Calculated properties

PET-OMat-S+D3(BJ) (machine-learned potential) run on AlGaS2Se in Cmc2_1, #36, (010) in-plane biaxial strain of +1.6% finished: strain-induced change in total energy = 5.216 meV per atom, mean biaxial stress (tension positive) = 2.479 GPa
DFT (r2SCAN) run on FeTaNbO6 in Cm, #8, up-up-down magnetic order finished: net spin moment = 0.15 μB per atom
DFT (r2SCAN) run on Sc3Ru2Zn4 in C2/m finished: ρ = 6.666 g cm⁻³, nearest-neighbor distance averaged over all atoms = 2.587 angstrom, unit-cell edge length a = 9.711 angstrom, cell length b = 4.090 angstrom, c-axis length = 8.626 angstrom, lattice angle β of the conventional cell = 119.5 deg
DFT (r2SCAN) run on Sr4GeS5 in I4/m, #87 finished: volume per atom = 26.3 Å3/atom
MACE-MPA-0 (machine-learned potential) run on NiCuAl in Imma, #74, pressurized to 4.5 GPa finished: volume per atom = 12.3 Å3/atom
PBEsol+DMFT run on MnPd2PtNi4 in P4/mmm, #123 finished: largest paramagnetic-state d-shell local moment at long times = 3.837 μB, largest unscreened (instantaneous) d-shell local moment = 3.949 μB
DFT (r2SCAN) run on SrFeRhAs2 in F222, I-4m2 order finished: unit-cell edge length a = 5.646 angstrom, cell length b = 5.647 angstrom, c-axis length = 11.99 angstrom, ρ = 6.886 g cm⁻³, nearest-neighbor distance averaged over all atoms = 2.560 angstrom
rev-vdW-DF2 run on LiBiO2 in P2_1/m, #11 finished: calculated lowest direct bandgap = 2.219 eV
PET-MAD-S 1.6 (machine-learned potential) run on ordered Ge0.2Si0.8C in P3m1, #156 finished: incompressibility = 203 GPa
DFT (r2SCAN) run on RuCo3Rh in R3m, #160 finished: N(E) within ~0.2 eV of E_F = 0.960 states/eV per atom, spin polarisation of the electronic states near the Fermi level = -31.93 %, largest local spin magnetic moment μ_spin = 1.943 μB
DFT (r2SCAN) run on La4LuZr3Bi2Sb2 in C2, #5 finished: volume per atom = 29.4 Å3/atom
PET-OMat-S (machine-learned potential) run on Fe5Pt4Ni in P4/mmm, #123, +0.75% uniaxial strain parallel to [001] finished: strain-induced change in total energy = 0.520 meV per atom, uniaxial stress (tension positive) = 1.682 GPa
hybrid DFT (HSE06) run on La4Bi3Te in Cmmm, #65 finished: N(E) within ~0.4 eV of E_F = 0.271 states/eV per atom
SCAN+rVV10 run on Sr4AuCd3 in Pmm2 (remark: doubtful: it includes the strain energy of another functional's geometry) finished: formation energy = -0.50 eV/atom
DFT (PBEsol) run on pyrite-type tin dioxide in Pa-3, #205 finished: volume per atom = 11.2 Å3/atom; vs expt.: SnO2 (P42/mnm): volume 11.92 Å³/atom (diffraction)
Buckingham (force field) run on brookite (titanium dioxide) finished: volume per atom = 10.6 Å3/atom; vs expt.: volume 10.72 Å³/atom (diffraction)
DFT (PBEsol) run on Y6TaO12 in R-3, #148 finished: calculated energy band gap = 0.00 eV
rev-vdW-DF2 run on InB4N2Sb3 in R3m, #160 finished: volume per atom = 15.3 Å3/atom
DFT (PBEsol) run on NbRu2Mg in Fm-3m, #225 finished: incompressibility = 208 GPa
MS-B86bl run on Ti2CrCN2 in Fmm2, #42 finished: calculated energy band gap = 0.00 eV
r²SCAN+D3(BJ) run on C2CdN2Se2 in P2_1/c, #14 finished: m_h* (harmonic average over directions) = 1.289 m_e
MACE-MPA-0 (machine-learned potential) run on Hf2FeSi in Amm2, #38 finished: volume per atom = 16.6 Å3/atom
WC run on MnCr6Al6 in Immm, #71, at the lattice parameters of MnCr6Ga6 finished: N(E) within ~0.4 eV of E_F = 0.812 states/eV per atom, largest local spin magnetic moment μ_spin = 3.415 μB
DFT (r2SCAN) run on BaIn3 in Pm-3m, #221 finished: Voigt-Reuss-Hill Poisson ratio ν_VRH = 0.230, polycrystalline longitudinal sound velocity = 3.134 km s⁻¹, polycrystalline shear wave velocity = 1.855 km s⁻¹, Debye temperature Θ_D from the average sound velocity = 194.4 K